TaW₅N₆ (Cm)
functional: PET-OMat-S (machine-learned potential)
mean atomic volume: 10.5 Å^3/atom

LiScAuSn (F-43m)
functional: PET-OMat-S (machine-learned potential)
mean atomic volume: 18.9 Å^3/atom

MgCoO₂ (Pmmm), biaxial ε∥ = -2%, (100) plane
functional: rigid-ion Morse (force field)
mean atomic volume: 9.3 Å^3/atom

PbTiO₂S (P4/mmm)
functional: SevenNet-0 (machine-learned potential)
mean atomic volume: 15.3 Å^3/atom

Mg₃CdO₄ (Pm-3m)
functional: DFT-PBEsol
mean atomic volume: 10.6 Å^3/atom

GeSb2Te4 (I-4m2), at 1 GPa
functional: DFT-PBEsol
mean atomic volume: 30.1 Å^3/atom

RhCuAl₄ (Cmmm), at a pressure of 15 GPa
functional: vdW-DF-C09
mean atomic volume: 14.9 Å^3/atom

TaTi₂Ni₂Si₃ (Pm)
functional: LAK
mean atomic volume: 14.3 Å^3/atom

AgAl₅ (Pmmn), at a pressure of 1.5 GPa
functional: PET-MAD-S 1.6 (machine-learned potential)
mean atomic volume: 16.0 Å^3/atom

Zr₄CN₃ (Pm-3m), biaxial ε∥ = -2.4%, (001) plane
functional: DFT-PBEsol
mean atomic volume: 11.6 Å^3/atom

BePbS₂ (P4/mmm)
functional: DFT-PBE
mean atomic volume: 21.0 Å^3/atom

HfZr₃N₄ (P-3m1), P-3m1 atomic arrangement with 25% mixed pairs
functional: PET-OMat-S (machine-learned potential)
mean atomic volume: 12.0 Å^3/atom

MoPt₂ (Immm)
functional: DFT-PBE
mean atomic volume: 15.4 Å^3/atom
expt.: volume = 15.06 Å³/atom (diffraction)

Sn2PbSi (R3m), +2% uniaxial strain along [0001]
functional: DFT-PBEsol
mean atomic volume: 32.7 Å^3/atom

NbTi₃Si₂Ge₂ (Pmm2)
functional: PET-MAD-S 1.6 (machine-learned potential)
mean atomic volume: 15.7 Å^3/atom

TiSi2O6 (C222), at 2 GPa
functional: rigid-ion Morse (force field)
mean atomic volume: 15.3 Å^3/atom

MgGeN2 (I-42d)
functional: DFT-PBEsol
mean atomic volume: 11.8 Å^3/atom

MgSc₂Al (Fm-3m)
functional: DFT-r2SCAN
mean atomic volume: 20.8 Å^3/atom

CdZnSeTe (P3m1), ε_[1-100] = -4.5%, uniaxial
functional: DFT-PBE
mean atomic volume: 28.9 Å^3/atom

Cd2SeTe (R-3m), +1.2% uniaxial strain along [0001]
functional: DFT-PBEsol
mean atomic volume: 24.8 Å^3/atom

yttrium orthotantalate (Pmn2₁)
functional: SevenNet-l3i5 (machine-learned potential)
mean atomic volume: 22.4 Å^3/atom
expt.: YTaO4 (P2/c): volume = 12.22 Å³/atom (diffraction)

SmYMn4Ge4 (P4/mmm)
functional: DFT-PBE
mean atomic volume: 17.1 Å^3/atom

γ-copper monoiodide, biaxial ε∥ = -2.25%, (111) plane
functional: PET-OMAD-S (machine-learned potential)
mean atomic volume: 25.8 Å^3/atom
expt.: unstrained CuI (F-43m): volume = 29.08 Å³/atom (diffraction)

AgCd₂AlTe₄ (Pm)
functional: DFT-PBEsol
mean atomic volume: 32.1 Å^3/atom

PdIn (Pm-3m), at a pressure of 2.5 GPa
functional: PET-MAD-S 1.6 (machine-learned potential)
mean atomic volume: 17.2 Å^3/atom

In5P2As3 (Imm2)
functional: GFN1-xTB (tight binding)
mean atomic volume: 27.4 Å^3/atom

W2Sn2Se7Te (P3m1)
functional: rev-vdW-DF2
mean atomic volume: 23.7 Å^3/atom

Ag₂CuAl₂ (R3m)
functional: EAM (force field)
mean atomic volume: 16.0 Å^3/atom

brookite TiO2 (Pbca)
functional: DFT (LDA)
mean atomic volume: 10.4 Å^3/atom
expt.: volume = 10.72 Å³/atom (diffraction)

ZrNb₅CN₅ (P3m1), at a pressure of 8 GPa
functional: DFT-PBEsol
mean atomic volume: 10.5 Å^3/atom

rock-salt lanthanum mononitride (Fm-3m)
functional: DFT-PBEsol
mean atomic volume: 18.1 Å^3/atom
expt.: volume = 18.62 Å³/atom (diffraction)

NaCuHBr₂ (Pmmm), at a pressure of 5 GPa
functional: vdW-DF
mean atomic volume: 18.2 Å^3/atom